Lattice constant a: theory against experiment

CrSi2-type NbGe2. Calculations give 4.98 Å with r2SCAN. In the lab it is 4.966 Å (hexagonal, X-ray diffraction) and 4.967 Å (CrSi2 type).

PrFeSi (P4/nmm). Calculations give 3.987 Å with PBEsol. Measurements give 4.072 Å (PbFCl type).

CsMn2P2 (I4/mmm). Calculations give 3.817 Å with PBE and 3.751 Å with PBEsol. Experiment gives 4.095 Å (298 K, X-ray powder diffraction) and 4.074 Å (10 K, X-ray powder diffraction).

SrAgSeF (P4/nmm). Calculations give 4.202 Å with PBE. In the lab it is 4.165 Å.

CaSn3 (Pm-3m). Calculations give 4.742 Å with r2SCAN. Experiment gives 4.74 Å (cP4), 4.742 Å (ordered Cu3Au type), 4.732 Å (cubic) and 4.73 Å (L1_2).

Pb2BO3Br (P321). Calculations give 4.996 Å with r2SCAN. Measurements give 4.96 Å.

Sr4Ti3O10 (I4/mmm). Calculations give 3.897 Å with HSE06, 3.89 Å with PBEsol, 3.905 Å with r2SCAN and 3.935 Å with PBE. In the lab it is 3.9 Å (Ruddlesden-Popper).

BaCuSb (P63/mmc). Calculations give 4.545 Å with PBEsol and 4.59 Å with r2SCAN. In the lab it is 4.614 Å (BeZrSi type).

LiFeO2 (I41/amd). Calculations give 3.99 Å with PBEsol. Experiment gives 4.057 Å (α, ordered tetragonal, annealed at 570 C), 4.047 Å (X-ray powder diffraction) and 4.049 Å (tetragonal).

GdCr3B4O12 (R32). Calculations give 9.604 Å with PBE+U. In the lab it is 9.47 Å (alpha, rhombohedral huntite-type, 300 K, hexagonal setting, powder XRD).

YAuIn (P-62m). Calculations give 7.732 Å with PBE and 7.674 Å with r2SCAN. In the lab it is 7.684 Å (Fe2P type, sample contained a second phase, X-ray powder diffraction) and 7.691 Å (Fe2P type, X-ray powder diffraction).

Na3Ca3AlP4 (P63mc). Calculations give 9.158 Å with r2SCAN. In the lab it is 9.165 Å (200 K, diffraction).